DFT results

According to SOGGA, a neutral P vacancy (site 7 of 7) in In3GaAl3P7 in Cm (42-atom cell) (remark: doubtful: the moment doesn't fit the electron count, so bands are partly filled on this k-mesh) has a total magnetic moment per cell of 0.625 Bohr magnetons and a largest local magnetic moment (spin contribution) of 0.053 Bohr magnetons.
At the HSE level, the Sr2CaZn9 (100) surface in C2/m, #12 (9.0 Å film) (remark: doubtful) shows a D(E) averaged from about 0.2 eV below to about 0.2 eV above EF of 0.443 states/eV per atom.
According to HSE, the point defect Ta_Al in rhombohedral perovskite LaAlO3 (1 in 8) (remark: doubtful: it includes the strain energy of another functional's geometry) has a substitutional energy of 4.5 eV.
According to HISS, Sn3GeSSe7 in Cm, #8 has a calculated bandgap of 1.3 eV.
At the HSE06+D3 level, a freestanding sheet of Hf2SnS6 in P-31m, #162 (1 layer) shows a cleavage energy of 0.2 J m⁻².
According to WC, Zr4CuGa in I422 has a D(E) averaged from about 0.4 eV below to about 0.4 eV above EF of 1.091 states/eV per atom.
According to GGA-PBEsol, the neutral point defect C_i in Sr3Pt4Zn4 in I-42m, #121 (33-atom cell) has a D(E) averaged from about 0.4 eV below to about 0.4 eV above EF of 0.374 states/eV per atom.
At the r2SCAN+rVV10 level, the Pb3Sn2SeTe4 (110) surface in I4/mmm, #139 (12.6 Å film) shows an ionization potential (IP) of 4.3 eV.
According to GGA-PBEsol, the point defect Ge_As in Y4SbAsSe2 in P2/m, #10 (1 in 4) has a D(E) averaged from about 0.4 eV below to about 0.4 eV above EF of 0.331 states/eV per atom.
According to HSE, the (001) surface of Y3Cu4Si2 in C2/m (7.7 Å film) has an E_vac − EF of 3.5 eV.
At the GGA-PBEsol level, the (100) surface of GeO2 in Pnma (9.7 Å film) shows a calculated minimum direct band gap of 2.595 eV. As measured, bulk GeO2 (rutile, P42/mnm) has a band gap of 4.68 eV (10 K, optical absorption).
At the rVV10 level, Pt4SSe5Te2 in P3m1, #156 shows a D(E) averaged from about 0.4 eV below to about 0.4 eV above EF of 0.345 states/eV per atom.